DFT results

| formula | space group | case | theory | remark | result | observed |
|---|---|---|---|---|---|---|
| zinc-blende CuCl (110) surface | - | 9.6 Å film | GGA-PBE | doubtful: the cells may differ in a second way, such as a distortion that only some of them made, so their differences needn't come from the stated change | IP 5.2 eV | - |
| K2NaAlF6 | Fm-3m | neutral K vacancy, 40-atom cell | PBE+D3 | - | cell spin magnetic moment 0.939 μ_B; maximum spin magnetic moment on a single atom 0.030 μ_B | - |
| Sb | - | (0001) thin film, about 7 Å thick, with Sn for the outermost Sb | HSE | doubtful: this k-mesh is coarse for a metal | work function Φ 4.4 eV | - |
| ordered W0.25Mo0.75S1.75Te0.25 | #156 | - | PBE+D3(BJ) | - | calculated largest eigenvalue gap in the neighborhood of the Fermi level 0.395 eV; calculated occupied-unoccupied gap 0.395 eV | - |
| Mo1 N1 | #194 | W_Mo (site 1 of 2), 25% W | r²SCAN | - | near-Fermi-level density of states (DOS, window half-width ≈ 0.4 eV) 0.358 states/eV per atom | - |
| Ca1 Ga3 Ge3 H3 Sr2 | #146 | - | GGA-PBEsol | - | bulk modulus 54 GPa | - |
| Ca2F3Cl | R3m | (11-20) surface, 3.9 Å film | GGA-PBE | - | calculated band-gap energy 5.3 eV | - |
| Cd4 Hg1 S6 Zn1 | #6 | - | GGA-PBEsol | - | mass density 5.257 g/cm^3; mean nearest-neighbour distance 2.458 Å; lattice parameter a 7.062 Å; cell length b 4.064 Å; c-axis lattice parameter 9.993 Å; lattice parameter β (conventional cell) 90.16 deg | - |
| W3MoSi8 | Pmmm | Ge substituting for Si (next to 1 Mo, 5 Si and 4 W), 1 in 16 | RPBE | doubtful: it includes the strain energy of another functional's geometry | substitutional energy 0.9 eV | - |
| A-type Y2O3 | #164 | F_O (6-fold site), under +1% of biaxial strain in the (0001) plane, 1 in 18 | GGA-PBE | - | substitutional energy 1.4 eV | - |
| α-Zr (0001) surface | - | 10.3 Å film | GGA-PBE | - | near-Fermi-level density of states (DOS, window half-width ≈ 0.2 eV) 1.573 states/eV per atom | - |
| ordered Sc0.5In0.5N (11-20) surface | #166 | 6.5 Å film | GGA-PBE | - | mean nearest-neighbour distance 2.132 Å; slab thickness between the outermost nuclei 4.852 Å; min. internuclear distance 2.065 Å | - |
| CdTe | - | (10-10) film, about 12 Å thick, with Se for the outermost Te | PBE0@PBE | - | calculated band-gap energy 2.4 eV | - |
| Mo1 S4 V1 | #187 | Sc_V, 1 in 4 | r²SCAN | doubtful: a missing or small moment may come from starting with too little spin, or none | near-Fermi-level density of states (DOS, window half-width ≈ 0.4 eV) 0.297 states/eV per atom | - |
| delafossite PdCoO2 (11-20) surface | - | 4.3 Å film | GGA-PBEsol | - | work function Φ 4.6 eV | PdCoO2 (R-3m): work function 7.8 eV (single crystal, (0001) face, scanning tunnelling microscopy) |
| C3 Si5 | #1 | C_Si⁰ (next to 3 C), 32-atom cell | r²SCAN | - | average displacement of first-nearest-neighbor atoms away from the defect site -0.243 Å; maximum host-atom displacement 0.261 Å | - |